Computed values

compound; space group; system; functional; remark; result; lab value
CuRu4Mo; I422; on the lattice of MoCo4Cu; DFT-r2SCAN; -; "mean NN distance 2.372 Å; Ru-site bond length averaged over the 5 nearest neighbours 2.426 Å"; -
WO2; Pbca; -; TASK; -; calculated band gap Eg 0.00 eV; -
Bi2Si2O7; C2/m; +0.5% biaxial strain in the (001) plane; DFT (LDA); -; electron effective mass m* 0.77 m_0; -
NbCs2I6; Fm-3m; -; DFT-PBEsol; -; volume per atom 40.6 Å3/atom; -
NaC9H7O7; P-1; -1.5% uniaxial strain along [001], other dimensions held; DFT (LDA); doubtful; electron effective mass m* 8.62 m_0; -
kyanite (Al2SiO5); -; -1.6% uniaxial strain along [100]; DFT-r2SCAN; -; "lattice parameter a 5.479 Å; unit cell dimension b 7.130 Å; unit cell dimension c 7.884 Å; mass per unit volume 3.708 g cm⁻³; mean NN distance 1.717 Å; smallest first-neighbour distance of oxygen 1.619 Å"; "Al2SiO5 (P-1): a = 7.126, b = 7.852, c = 5.572 Å (single crystal, single-crystal X-ray diffraction, on the paper's own axes); unstrained Al2SiO5 (kyanite, P-1): density 3.62 g/cm³ (specific gravity)"
La2Pt4InSi3; P-4m2; +2% biaxial strain in the (001) plane; DFT-r2SCAN; -; strain along the (001) plane normal -2.466 %; -
ordered MoS0.5Se1.5; Cm; at 0.5 GPa; rev-vdW-DF2; -; volume per atom 20.2 Å3/atom; -
Mg2SiO4; P-3m1; -1.6% biaxial strain in the (0001) plane; PET-MAD-S 1.6 (machine-learned potential); -; "energy difference ΔE with respect to the unstrained lattice 4.298 meV/atom; ⟨σ∥⟩ (tension positive) -4.238 GPa"; -
AuPd8Ge2; C2/m; -; SOGGA; -; electronic DOS in a window of about ±0.4 eV centered on the Fermi energy 0.500 states/eV per atom; -
VTa2SiC4; P3m1; -; DFT-PBEsol; without LO-TO splitting; highest-frequency Γ mode without LO–TO splitting 739 1/cm; -
Mo2W3Ta2; R-3m; -1% biaxial strain in the (0001) plane; DFT-r2SCAN; -; "lattice parameter a 4.462 Å; unit cell dimension c 19.70 Å; mass per unit volume 16.22 g cm⁻³; mean NN distance 2.726 Å; smallest first-neighbour distance of tantalum 2.727 Å; largest Ta–ligand distance in the first coordination shell 3.185 Å"; -